amorphous SiO2 with 4.1 OH per nm², reaction O-[C4H12NSi]* + Ti(NMe2)4 → O-Ti(NMe2)3* + [C4H12NSi]NMe2 (Ti(NMe2)4 = tetrakis(dimethylamido)titanium) at a full inhibitor layer of bis(dimethylamino)dimethylsilane (bound by SiMe2(NMe2)2 + H* → SiC4H12N* + C2H7N; 2.1 per nm²), 1.45 nm² cell, gas at 10 Pa
functional: transition-state theory on optB88-vdW//r2SCAN+rVV10
remark: not checked against measurements; an unconfirmed saddle; one patch of a glass that a learned potential made; the slab has a lower form; with estimated vibrations
log10 k<sub>fwd</sub> (k<sub>fwd</sub> in s⁻¹, adsorbed reactant) at 250 °C: -10.4

vitreous Al<sub>2</sub>O<sub>3</sub>, reaction Al-O + NH3 → Al-NH2 + H-O of one molecule with one Al-O bond, single 1.88 Å bond screened for a low-energy TS, first shell of attacked Al: 5 O, of leaving O: 3 Al at 94° and 131° to the bond, molecule at the site but not yet reacted
functional: r2SCAN+rVV10
remark: a learned potential made the glass; other bonds change too
Bader charge on Al at the site of attack: 2.51 e
net Bader charge on the departing O: -1.66 e
atoms-in-molecules (AIM) net charge of the molecule's nitrogen: -1.46 e
q<sub>Bader</sub>(transferred H): 0.45 e

a (111) superlattice of rock-salt MgO and BeO, 5 and 1 cation planes in turn, stress-free, space group C2/m, pseudocubic axes a ≤ b ≤ c, single domain at 0 K and fixed strain
functional: DFT (LDA)
remark: not checked against measurements; r2SCAN+rVV10 misses the rise in permittivity seen in real (Be,Mg)O films
lowest eigenvalue of ε(0): 8.31
median eigenvalue of the static permittivity tensor ε<sub>s</sub>: 9.52
max. principal static k-value: 10.5

bare Mo(110), reaction Hf(NMe2)4 → C8H23HfN4* + H* (by C-H scission; Hf(NMe2)4 = tetrakis(dimethylamido)hafnium) at a full inhibitor layer of acetylacetone (enol) (bound by Hacac → C5H7O2* + ½ H2; 3.3 per nm²), less one molecule per cell,, 1.54 nm² cell, gas at 10 Pa
functional: transition-state theory on r2SCAN+rVV10
remark: not checked against measurements; assumes that the H is carried off; from a constrained structure, not a true saddle; with estimated vibrations
log10 of net reaction events per site per second at 150 °C, disregarding competing reactions: -4.7
log10 of net reaction events per site per second at 250 °C, disregarding competing reactions: -5.0
log10 of net reaction events per site per second at 350 °C, disregarding competing reactions: -5.2

amorphous form of AlF<sub>3</sub>, reaction Al* + 3 F* + Ga(NMe2)3(g) → Al vacancy + AlF2(NMe2)(g) + GaF(NMe2)2(g) at a top Al atom (originally bonded to 5 F), 1.39 nm² slab cell
functional: HSE06-D3(BJ)//r2SCAN+rVV10
remark: r2SCAN+rVV10 missed its lab check on which materials etch; one site of one small amorphous model
overall ΔE per removed atom: 4.08 eV

NH3 adsorbed on bare GaAs(110), coverage 0.74 per nm², intact
functional: HSE06-D3//r2SCAN+rVV10
remark: the same calculation in r2SCAN+rVV10 missed its lab check
adsorption energy, defined as E(adsorbate/surface) − E(surface) − E(free adsorbate): -1.36 eV

MoSi<sub>2</sub> (I4/mmm, No. 139), C11b-type, under equal biaxial tensile strains in (100), zero stress normal to the plane
functional: RPBE
remark: past the first instability in r2SCAN
in-plane Cauchy stress (σ<sub>1</sub> + σ<sub>2</sub>)/2 under 10% biaxial strain: 27.1 GPa
in-plane Cauchy stress (σ<sub>1</sub> + σ<sub>2</sub>)/2 under 12% biaxial strain: 28.0 GPa
in-plane Cauchy stress (σ<sub>1</sub> + σ<sub>2</sub>)/2 under 13% biaxial strain: 27.8 GPa
in-plane Cauchy stress (σ<sub>1</sub> + σ<sub>2</sub>)/2 under 14% biaxial strain: 26.0 GPa

clean m-ZrO<sub>2</sub>(-111), reaction Zr* + TaF5(g) → [1 Ta in Zr's place, with 1 F adsorbed]* + ZrF4(g) at a top Zr atom (originally bonded to 6 O), 1.33 nm² slab cell
functional: ωB97M-V//r2SCAN+rVV10
remark: not checked against measurements
calculated reaction energy of the conversion reaction: -0.76 eV

non-crystalline In-Ga oxide of metal composition In:Ga = 1:1, Ga atom (bonded to 4 O; 2.85 Å from the defect) at an O vacancy holding one H (charge +1; as H on metal; the missing O was bonded to 2 In and 1 Ga; nearest metals In at 1.8 Å, In at 2.0 Å, Ga at 2.8 Å, In at 3.6 Å and Ga at 3.7 Å)
functional: DFT (r2SCAN)
remark: not checked against measurements; a learned potential made the glass; includes a lasting rearrangement of the glass; without the cell's charged background, about 0.2 eV higher per unit of positive charge; with the core hole its sign may differ
initial-state Ga 1s core-level shift (CLS) from the mean Ga binding energy in the defect-free film: -0.02 eV
Ga 1s binding energy shift in the initial-state approximation, relative to the same atom without the defect: 0.11 eV

the product complex of the gas-phase ligand exchange In(CH3)3 + BH3 → InH(CH3)2 + BH2CH3, singlet
functional: PBE0-D3(BJ)//ωB97X-D3(BJ)
remark: not checked against measurements
H<sub>rel</sub> (298 K, separated reactants as zero): -163.3 kJ mol⁻¹

fifth transition state in the aqueous cleavage of the Si-O bond of SiF3-OSiH3 (a cluster model of SiO2) by H2PO4⁻, 3 further explicit waters, etchant at 1 mol/L, associative path; at this point: Si-O breaks
functional: ωB97M-V/SMD//B3LYP-D4
Si(central)–O(leaving) Wiberg index: 0.05
charge of the central Si in Knizia's intrinsic atomic orbital scheme: 2.00 e
IAO charge on the leaving O: -0.92 e

cleavage of chlorine from surface-bound SiCl<sub>2</sub>, with SiCl and Cl both staying adsorbed, on tetragonal WSi<sub>2</sub>(112) terminated by silicon
functional: r2SCAN+rVV10//rev-vdW-DF2
remark: the same calculation in rev-vdW-DF2 missed its lab check
E<sub>a</sub> from the adsorbed reactant: 0.36 eV
E<sub>TS</sub> relative to the gas-phase reactant: -2.26 eV

F⁻ formation from gas-phase SiFClBr<sub>2</sub>⁻ by neutral loss of SiClBr<sub>2</sub>
functional: ωB97M-V//ωB97X-D3(BJ)
remark: not checked against measurements
D(0 K): 4.14 eV

orthorhombic SrHfO<sub>3</sub> (Pnma, No. 62)
functional: DFT-PBEsol
remark: this method missed its lab check
calculated VBM–CBM gap: 4.18 eV
experiment: SrHfO3 (Pnma): band gap = 6.1 eV (film, spectroscopic ellipsometry)

bare W(110), reaction [C4H7O]* + Hf(NMe2)4 → NMe2* + [C4H7O]Hf(NMe2)3* (Hf(NMe2)4 = tetrakis(dimethylamido)hafnium) at a full inhibitor layer of butanal (bound by butanal → C4H7O* + ½ H2; 4.0 per nm²), 1.48 nm² cell
functional: rev-vdW-DF2//r2SCAN+rVV10
remark: not checked against measurements; from a constrained structure, not a true saddle
ΔE‡ relative to the separated reactants: 3.51 eV
energy barrier with respect to the adsorbed state: 4.08 eV

cyclo[C(C(CH3)2)CHCHC(CH2)CHCH] adsorbed on Ru(0001)
functional: rev-vdW-DF2
remark: this method missed its lab check on binding energies
Gibbs free energy change on adsorption (harmonic) at 200 °C and 10 Pa: -2.95 eV
Gibbs free energy change on adsorption (harmonic) at 300 °C and 10 Pa: -2.62 eV
Gibbs free energy change on adsorption (harmonic) at 400 °C and 10 Pa: -2.29 eV

the reaction SiH3OC(CF3)(CHC(CF3)(O))* → SiH2OC(CF3)(CHC(CF3)(O))* + H* on Ir(111)
functional: harmonic transition-state theory on rev-vdW-DF2
remark: this method missed its lab check on barriers; the path may rise further; it probably has a faster way to split; only an estimate, as no saddle converged
log₁₀ of the forward rate constant k<sub>f</sub> (s⁻¹) at 200 °C: 11.6
log₁₀ of the forward rate constant k<sub>f</sub> (s⁻¹) at 300 °C: 11.8
log₁₀ of the forward rate constant k<sub>f</sub> (s⁻¹) at 400 °C: 12.0
log10 of the reactive uptake coefficient per gas-surface collision at T = 300 °C: -4.5

amorphous Si<sub>2</sub>N<sub>2</sub>O surface terminated with 1.7 NH<sub>2</sub>, 3.4 OH and 3.4 NH groups per nm², reaction N-H* + Si2H6 → N-SiH3* + SiH4, in-plane cell area 1.18 nm²
functional: ωB97M-V//r2SCAN+rVV10
remark: r2SCAN+rVV10 missed its lab check on barriers; its edge-sharing tetrahedra may be unusually reactive; one patch of a glass that a learned potential made; the slab has a lower form
energy barrier with respect to the adsorbed state: 1.81 eV
ΔE‡ relative to the separated reactants: 1.26 eV

P42/nmc-phase ZrO<sub>2</sub> whose cation sites are 6.25% Lu and whose O sites are 1.56% vacant, the vacancies compensating the dopant, polar-phase (001) in-plane lattice, ε<sub>∥</sub> = 0%, this phase in its lowest-energy epitaxial orientation, single quasirandom Zr<sub>30</sub>Lu<sub>2</sub>O<sub>63</sub> supercell
functional: r2SCAN+rVV10
effective coordination of Lu atoms: 7.3
mean bond distance of Lu to its bonded neighbours: 2.282 Å
effective coordination of Zr atoms: 6.5
mean bond distance of Zr to its bonded neighbours: 2.150 Å
effective coordination of O atoms: 3.3
mean bond distance of O to its bonded neighbours: 2.157 Å

gaseous As(O)H, name: hydridooxoarsenic
functional: r2SCAN-D4//ωB97X-D3(BJ)
remark: not checked against measurements
vertical ionization potential: 9.92 eV
first adiabatic ionization energy (cation relaxes to a rearranged structure): 8.24 eV
EA_v: 1.32 eV
adiabatic electron affinity: 1.49 eV
first VDE of the corresponding monoanion: 1.53 eV

copper interstitial in amorphous hydrogenated silicon, 10 at.% hydrogen, charge q = -1, E<sub>F</sub> − E<sub>VBM</sub> = E<sub>g</sub>/2, mean of the per-cell minimum-energy sites
functional: r2SCAN+rVV10 on r2SCAN geometries
remark: not checked against measurements; a learned potential made the glass; the glass settled further in some cells
formation energy with μ_Cu = E(bulk Cu): 0.29 eV
dissolution energy with respect to a free Cu atom: -3.85 eV

TS1 (Si(OH)<sub>3</sub>-OSiH<sub>3</sub> + HCl, Si–O cleavage, SiO<sub>2</sub> cluster model, aq.), 3 further explicit waters, etchant at 1 mol/L, its parts already together, associative path; at this point: Si-Cl forms and 2 H transfers
functional: B3LYP-D4/C-PCM
distance between the central Si and the leaving O: 1.831 Å
modulus of the imaginary frequency ω<sub>i</sub>: 312 cm⁻¹
Si···Cl distance for the bond being formed: 2.323 Å
attack angle relative to the bond to the leaving group: 179 °

wurtzite AlN with Be on 16.7% of the cation sites and Ti on 16.7% of the cation sites, stress-free, one quasi-random Al32Be8Ti8N48 cell
functional: DFT (LDA)
remark: not checked against measurements
lattice parameter a: 3.093 Å
lattice constant c: 4.819 Å

reactant complex of the gas-phase reaction Si(CH3)3(N(CH3)2) + Si(NH2)(OSiH3)3 → Si(CH3)3(NH2) + Si(OSiH3)3(N(CH3)2), singlet; second reactant: a molecular model of an amino group on oxide; surface modeled: silicon oxynitride
functional: PBE0-D3(BJ)//ωB97X-D3(BJ)
remark: not checked against measurements
H<sub>rel</sub> (298 K, separated reactants as zero): -34.4 kJ mol⁻¹

amorphous SiO<sub>2</sub> sandwiched between TaN(001) electrodes with 4.0 additional O atoms/nm², O atom (bonded to 1 Si at 1.61 Å and 1 Ta at 2.02 Å with an angle of 132°; 2.1 Å into the amorphous SiO2 from the electrode's outer plane) in a stack
functional: r2SCAN ΔSCF
remark: atoms' shifts narrowly missed their lab check; one small model of the interface; the oxide's binding energies are probably too high
O 1s core-level binding energy referenced to E<sub>F</sub> and calibrated against one experimental peak: 530.94 eV

amorphous indium gallium zinc oxide with an atomic ratio of In:Ga:Zn = 2:1:2, In atom (bonded to 6 O; 2.96 Å from the defect) at an O vacancy holding two H (charge +2; as one H on metal and a hydroxyl; the missing O was bonded to 2 In, 1 Ga and 1 Zn; nearest metals Zn at 1.9 Å, In at 2.2 Å, Ga at 2.4 Å, In at 2.6 Å and Zn at 3.2 Å)
functional: LAK on r2SCAN geometries
remark: such values missed their lab check, which had only other elements; a learned potential made the glass
indium-115 quadrupolar coupling C_Q: 143 MHz

fcc Rh, substitutional gallium
functional: RPBE
remark: the same calculation in PBEsol missed its lab check
relaxation volume: 0.5 Å³
biaxial strain coefficient of the formation energy, (111) plane, tensile strain positive: -11 meV/%
dE_f/dε (uniaxial stress ∥ [100], tensile ε > 0): -3 meV/%

SiH2(NHtBu)2 adsorbed on bare cubic TaN(100), distorted, undissociated, 0.65 molecules/nm²
functional: r2SCAN+rVV10
remark: the thin slab distorts; the surface is metastable, as it has a lower form
net atoms-in-molecules (Bader) charge on the adsorbate: 0.18 e
adsorbate-induced work-function shift, Δφ: -0.89 eV

F at the coincidence interface of Mo(001) with TiN(001), one solute atom per 0.79 nm², matched at 8:9 surface cells, rotated by 45°, TiN strained by -0.7% and -0.7%
functional: DFT (r2SCAN)
remark: this method missed its lab check; an idealized interface, with no sites tried inside the TiN
change in Griffith work of interfacial separation per solute atom (Rice-Wang, negative if embrittling), solute on the molybdenum fracture surface: -2.01 eV
change in ideal work of separation per area, solute remaining on the Mo surface: -0.41 J m⁻²

a-InGaZnO<sub>4</sub> (cooling rate 270 K/ps), O atom (bonded to 2 In and 1 Zn; 3.49 Å from the defect) at interstitial H (charge -1; as a hydroxyl; nearest metals In at 2.7 Å, In at 2.8 Å, Ga at 3.2 Å, In at 3.5 Å and Zn at 3.5 Å)
functional: HSE06 on r2SCAN geometries
remark: such values missed their lab check; a learned potential made the glass; it may ionize in a larger cell; metals trap two of the electrons, and in HSE06 such forms are almost never as stable as charge +1
¹⁷O C_Q: -5.46 MHz

AlMe3 adsorbed on Si(111), with one OH on each top Si atom, coverage 0.87 per nm², intact
functional: rev-vdW-DF2//r2SCAN+rVV10
remark: not checked against measurements; an idealized termination
adsorption energy with respect to half a free trimethylaluminium dimer: -0.59 eV

first transition state in the aqueous cleavage of the Ge-Ge bond of Ge(OH)2-Ge on an edge of a ten-atom cage cut from germanium and capped with H, as on a (100) face (a cluster model of germanium) by HF, 3 further explicit waters, etchant at 1 mol/L, associative path; at this point: Ge-F forms and 2 H transfers
functional: ωB97M-V/SMD//B3LYP-D4
Wiberg bond order (WBO) of the germanium–germanium bond to the leaving group: 0.91
charge of the central Ge in Knizia's intrinsic atomic orbital scheme: 0.95 e
IAO charge on the leaving Ge: 0.02 e
Ge-F WBO (bond being formed): 0.25